According to r2SCAN, Sc3As (space group Cmcm) has a bulk modulus B0 of 76 GPa.

According to r2SCAN, GaBiCaB2O7 (space group Cmm2, orthorhombic) has a bulk modulus B0 of 153 GPa.

At the r2SCAN level, Ba2Sr3Si4 (space group P21/c) shows a bulk modulus B0 of 34 GPa.

According to r2SCAN, ZnCaSrP2 (space group Cmc2_1, orthorhombic) has a bulk modulus B0 of 46 GPa.

At the r²SCAN+rVV10 level, Cs2Au2Se3 (space group C2/c) shows a bulk modulus B0 of 17 GPa.

According to r2SCAN, AuPd9La2 (space group P4/mmm, tetragonal) has a bulk modulus B0 of 130 GPa.

According to r²SCAN+rVV10, C9H16Cl2NO8Pr (space group P-1, triclinic) has a bulk modulus B0 of 22 GPa.

At the r²SCAN+rVV10 level, Ti3Te4Se2 (space group P3m1, trigonal) shows a bulk modulus B0 of 32 GPa.

According to r²SCAN+rVV10, CuBaSb (space group P6_3/mmc, hexagonal) has a bulk modulus B0 of 51 GPa.

At the r2SCAN level, Pd2Ru3Nb3 (space group Pmmm, orthorhombic) shows a bulk modulus B0 of 239 GPa.

At the r2SCAN level, Sr2Pt3CuSi4 (space group P-4m2) shows a bulk modulus B0 of 119 GPa.

According to r2SCAN, MgGa2Al2 (space group I4/mmm) has a bulk modulus B0 of 68 GPa.

At the r2SCAN level, ZnMo6Si (space group Pm-3, cubic) shows a bulk modulus B0 of 252 GPa.

At the r²SCAN+rVV10 level, RbTl5Cl6 (space group C2/m) shows a bulk modulus B0 of 24 GPa.

According to r2SCAN, TaCuCa2O6 (space group P2_1/m, monoclinic) has a bulk modulus B0 of 123 GPa.

According to r2SCAN, PtRhMgSc (space group F-43m, cubic) has a bulk modulus B0 of 143 GPa.

At the r2SCAN level, Zn3NiTa2 (space group P6_3/mmc, hexagonal) shows a bulk modulus B0 of 182 GPa.

At the r²SCAN+rVV10 level, BaCaAsF (space group P4/nmm) shows a bulk modulus B0 of 39 GPa.

According to r2SCAN, Cu[B(OH)4]Cl (space group P4/n) has a bulk modulus B0 of 46 GPa.

At the r2SCAN level, IrScSrO6 (space group P312, trigonal) shows a bulk modulus B0 of 92 GPa.

At the r2SCAN level, In5CoEr (space group P4/mmm, tetragonal) shows a bulk modulus B0 of 79 GPa.

At the r2SCAN level, Ca5Zn4Ga (space group P4/mmm) shows a bulk modulus B0 of 38 GPa.

At the r2SCAN level, Cu5IrMg6 (space group Cmmm, orthorhombic) shows a bulk modulus B0 of 87 GPa.

At the r2SCAN level, YbH2 (space group Fm-3m) shows a bulk modulus B0 of 57 GPa. Measurements on YbH2 (Pnma) find a bulk modulus of 40.2 GPa (powder, compression in methanol-ethanol).